DFT results

Crystal  Symmetry  System  Theory  Remark  Result  measured
CaLa2O4  No. 227  N_O, sublattice concentration 1/32  WC  -  calculated maximum gap around the Fermi energy 2.764 eV  -
KAs4O6Br  No. 191  neutral Br_i, 36-atom supercell  HISS  -  calculated maximum gap around the Fermi energy 2.667 eV; calculated E_LUMO − E_HOMO 2.053 eV; total spin moment m_s of the cell 1 Bohr magnetons; maximum site-projected spin moment 0.410 Bohr magnetons  -
Ba2LuTaO6  No. 225  La_Ba, sublattice concentration 1/8  hybrid DFT (HSE06)  -  calculated maximum gap around the Fermi energy 4.995 eV; calculated E_LUMO − E_HOMO 0.000 eV  -
Zn7S6Se  No. 44  neutral Se_S (site 2 of 3), 28-atom supercell  DFT (r2SCAN)  -  calculated maximum gap around the Fermi energy 2.421 eV; calculated E_LUMO − E_HOMO 2.421 eV  -
Cd5Zn2STe6  No. 1  neutral S_Te (site 1 of 6), 28-atom supercell  hybrid DFT (HSE06)  -  calculated maximum gap around the Fermi energy 1.490 eV; calculated E_LUMO − E_HOMO 1.490 eV  -
orpiment (As2S3)  -  -  MS1  -  calculated maximum gap around the Fermi energy 2.294 eV; calculated E_LUMO − E_HOMO 2.294 eV  band gap = 2.5 eV (monoclinic)
Ni4B4ClF19  C2  -  r2SCAN+rVV10  not the ground state  calculated maximum gap around the Fermi energy 2.335 eV; calculated E_LUMO − E_HOMO 2.335 eV  -
thortveitite-type Sc2Ge2O7  C2/m  Ag substituting for Sc, 25% Ag  r2SCANh  -  calculated maximum gap around the Fermi energy 3.317 eV; calculated E_LUMO − E_HOMO 1.112 eV  -
ZrS3  -  2D form  DFT-PBEsol  -  calculated maximum gap around the Fermi energy 0.996 eV; calculated E_LUMO − E_HOMO 0.996 eV  -
Sn3GeO8  Cm  neutral O vacancy (site 5 of 8), 36-atom cell  hybrid DFT (HSE06)  -  calculated maximum gap around the Fermi energy 2.491 eV; calculated E_LUMO − E_HOMO 2.491 eV  -
La3TaO7  P-1  Cl substituting for O (site 6 of 7), 1 in 28  r2SCAN0  -  calculated maximum gap around the Fermi energy 3.784 eV; calculated E_LUMO − E_HOMO 2.691 eV; total spin moment m_s of the cell 1 Bohr magnetons; maximum site-projected spin moment 0.363 Bohr magnetons  undoped La3TaO7 (orthorhombic weberite, Cmcm): band gap = 4.6 eV
CuPbF6  No. 2  Ga_Cu, sublattice concentration 1/4  r2SCANh  doubtful: the moment doesn't fit the electron count, so bands are partly filled on this k-mesh  calculated maximum gap around the Fermi energy 0.560 eV; calculated E_LUMO − E_HOMO 0.000 eV; total spin moment m_s of the cell 2.25 Bohr magnetons; maximum site-projected spin moment 0.818 Bohr magnetons  -
MgSn3Zn2O6  No. 25  -  r2SCAN0  -  calculated maximum gap around the Fermi energy 2.092 eV; calculated E_LUMO − E_HOMO 2.092 eV  -
LiZrPtGa  No. 216  -  hybrid DFT (HSE06)  -  calculated maximum gap around the Fermi energy 1.798 eV; calculated E_LUMO − E_HOMO 1.798 eV  -
H4CoO2Br2  No. 12  neutral V_H, 27-atom supercell  HSE12s  doubtful  calculated maximum gap around the Fermi energy 2.610 eV  -
SrSnO3  C2221  F substituting for O (site 1 of 4), 1 in 24  hybrid DFT (HSE06)  -  calculated maximum gap around the Fermi energy 3.058 eV; calculated E_LUMO − E_HOMO 0.000 eV  undoped SrSnO3 (Pnma): band gap = 4.1 eV